DFT results

Q: What does HSE06+D3(BJ) give for CdHg$_{2}$Te$_{3}$ (010) (Imm2, #44) (6.9 Å thin film)?
A: The E$_{vac}$ − E$_{CBM}$ is 3.81 eV.

Q: What does rSCAN give for a sheet of BaSrBi4O8 (remark: doubtful)?
A: The E$_{vac}$ − E$_{CBM}$ is 1.96 eV.

Task: estimate the LDA result for a 2D form of 2H-SnS$_{2}$ (4-layer slab).
Answer: E$_{vac}$ − E$_{CBM}$ 5.58 eV
As measured, SnS2 (P-3m1) has an electron affinity of 4.2 eV.

Q: What does r²SCAN+rVV10 give for a 2D form of In$_{3}$Ga$_{3}$Se$_{4}$Te$_{2}$ (remark: doubtful)?
A: The E$_{vac}$ − E$_{CBM}$ is 3.94 eV.

Task: estimate the HSE06@PBE result for SnO$_{2}$ (0001) (P3$_{1}$21, #152) (10.4 Å thin film).
Answer: E$_{vac}$ − E$_{CBM}$ 5.36 eV
Experimentally, SnO2 (P42/mnm) has an electron affinity of 4.9 eV.

Task: estimate the PBE+D3(BJ) result for a sheet of AlOCl (Pmmn) (3 layers).
Answer: E$_{vac}$ − E$_{CBM}$ 2.03 eV

Q: What does rev-vdW-DF2 give for a 2D form of Cr$_{2}$Se$_{2}$Te (R3m, #160) (number of layers: 1) (remark: doubtful)?
A: The E$_{vac}$ − E$_{CBM}$ is 5.23 eV.

Task: estimate the LDA result for a (0001)-oriented film of Al$_{2}$O$_{3}$ (approx. thickness 13 Å, Sc instead of the outermost Al).
Answer: E$_{vac}$ − E$_{CBM}$ 1.24 eV

Q: What does HSE06@PBE give for wurtzite Si$_{0.5}$Ge$_{0.5}$ (11$\bar{2}$0) (H-passivated thin film, t = 9.9 Å)?
A: The E$_{vac}$ − E$_{CBM}$ is 2.98 eV.

Q: What does PBEsol give for B1 AgCl (001) (22.2 Å thin film)?
A: The E$_{vac}$ − E$_{CBM}$ is 4.69 eV.
When AgCl (Fm-3m) is measured, the electron affinity is 3 eV.

Task: estimate the revPBE result for a neutral sulfur vacancy (next to 2 Mo and 1 W) in a sheet of W$_{2}$MoS$_{6}$ (periodic cell with 27 atoms).
Answer: E$_{vac}$ − E$_{CBM}$ 4.60 eV

Task: estimate the rev-vdW-DF2 result for a 2D form of 2H-MoTe$_{2}$ (number of layers: 1).
Answer: E$_{vac}$ − E$_{CBM}$ 3.97 eV
In experiments on MoTe2 (P63/mmc), the electron affinity is 4.14 eV (film, 5.6 nm, UPS valence edge combined with the Tauc gap).

Task: estimate the PBE result for a (10$\bar{1}$0)-oriented film of GaP (≈10-Å-thick layer).
Answer: E$_{vac}$ − E$_{CBM}$ 3.83 eV

Task: estimate the PBE+D3 result for Cd$_{5}$SSe$_{2}$Te$_{2}$ (11$\bar{2}$0) (R3m, #160) (8.9 Å thin film).
Answer: E$_{vac}$ − E$_{CBM}$ 4.03 eV

Q: What does HSE06 give for a 2D form of rhombohedral BiI$_{3}$ (R$\bar{3}$, #148) (2-layer slab)?
A: The E$_{vac}$ − E$_{CBM}$ is 3.82 eV.

Q: What does PBE give for InP (110) (16.9 Å thin film)?
A: The E$_{vac}$ − E$_{CBM}$ is 4.30 eV.
Measurements on the (110) surface of InP (F-43m) find an electron affinity of 4.4 eV ((110) face, derived from the photoelectric threshold).